DFT results

[DFT-PBEsol] NbZr2TaO8 in P-4m2, P = 7.5 GPa: computed electronic band gap = 0.0 eV
[HSE06@PBE] TaAlO4 in I4_1/a: computed electronic band gap = 5.5 eV
[DFT-r2SCAN] Sc3Al2N5 in C2/m: computed electronic band gap = 1.1 eV
[WC] Al2Zr6CO in C2/m: computed electronic band gap = 0.0 eV
[DFT-PBE] IrPt2NiSi4 in Pm, -4.5% biaxial strain in the (001) plane: computed electronic band gap = 0.0 eV
[DFT-HSE06] Na3As in P6_3/mmc: computed electronic band gap = 0.7 eV
[PBE0@PBE] TlSbI4 in Cmmm: computed electronic band gap = 1.7 eV
[DFT (LDA)] InS in Pnnm: computed electronic band gap = 1.4 eV; vs measured: band gap = 1.9 eV (single crystal, 300 K, optical measurements)
[DFT (LDA)] ordered Ga0.5Al0.5Bi in P-4m2, -1% strain applied along the [001] axis: computed electronic band gap = 0.0 eV
[DFT-r2SCAN] Ag3Pd in I4/mmm, +1.5% strain applied along the [001] axis: computed electronic band gap = 0.0 eV
[DFT-HSE06] FeTe, freestanding sheet, at the lattice parameters of FeSe: computed electronic band gap = 0.0 eV
[GW (G0W0@PBE)] Tl2SnCl6 in Fm-3m, -3.6% biaxial strain in the (001) plane: computed electronic band gap = 4.1 eV